First-principles data

## Nb4SiSe8 in R3m
r²SCAN results
hole effective mass in the ab plane: 3.5 m_e
c-axis hole effective mass: 48 m_e

## MnIrO6 in C2
r²SCAN+rVV10 results
occupation n_3d per Mn atom: 4.8
mean energy of the filled manganese 3d states measured from the valence band edge: -3.67 eV
occupation n_5d per Ir atom: 5.8
mean energy of the filled iridium 5d states measured from the valence band edge: -5.99 eV
occupation n_2p per O atom: 4.6
mean energy of the filled oxygen 2p states measured from the valence band edge: -3.33 eV

## Nb3GeC in Cmcm
r²SCAN results
density of electronic states at εF: 0.45 per eV per atom

## Zn3CuTa2 in P6_3/mmc, #194
r²SCAN results
average Bader volume of Ta: 16.8 Å^3
average Bader volume of Cu: 13.3 Å^3
average Bader volume of Zn: 12.9 Å^3

## orthorhombic BiF3
r²SCAN results
average volume per atom: 13 Å³/atom
expt.: BiF3 (Fm-3m): volume = 12.10 Å³/atom (295 K, diffraction)

## Sn4AsTe2Se in P2/m, #10
r²SCAN+rVV10 results
interband contribution to ε2 at 3 eV: 16
interband contribution to ε2 at 5 eV: 3.1

## MoWErNaO8 in I-4, #82
r²SCAN results
Vzz(Mo): 12.1 ×10²¹ V/m²
asymmetry parameter of the electric field gradient at Mo: 0.00
magnitude of the Mo quadrupole coupling constant: 6.42 MHz
Mo NQR frequency ν_NQR (highest line): 1.93 MHz

## Al3MgSr2 in R-3m, #166
r²SCAN results
average Bader volume of Sr: 20.7 Å^3
average Bader volume of Mg: 10.3 Å^3
average Bader volume of Al: 33.0 Å^3

## ZrNbW14 in Cmmm
r²SCAN results
CIELAB lightness: 79
a* value: 2
b* value: 3
C*: 3

## NbMnCoIr in Pmmm
r²SCAN results
PDOS(EF) of niobium 4d orbitals per eV per atom of Nb: 0.78
PDOS(EF) of manganese 3d orbitals per eV per atom of Mn: 0.24
PDOS(EF) of cobalt 3d orbitals per eV per atom of Co: 0.18
PDOS(EF) of iridium 5d orbitals per eV per atom of Ir: 0.32

## CuMnLaP2 in I-4m2, #119
r²SCAN results
magnitude of the Mn quadrupole coupling constant: 7.08 MHz
Mn NQR frequency ν_NQR (highest line): 2.12 MHz
Vzz(Cu): 1.08 ×10²¹ V/m²
asymmetry parameter of the electric field gradient at Cu: 0.05
magnitude of the Cu quadrupole coupling constant: 5.76 MHz
Cu NQR frequency ν_NQR (highest line): 2.88 MHz

## GaZn2Ag9 in P4/mmm, #123
r²SCAN results
Vzz(Zn): 0.23 ×10²¹ V/m²
asymmetry parameter of the electric field gradient at Zn: 0.00
magnitude of the Zn quadrupole coupling constant: 0.677 MHz
Zn NQR frequency ν_NQR (highest line): 0.203 MHz
Vzz(Ga): -0.36 ×10²¹ V/m²
asymmetry parameter of the electric field gradient at Ga: 0.00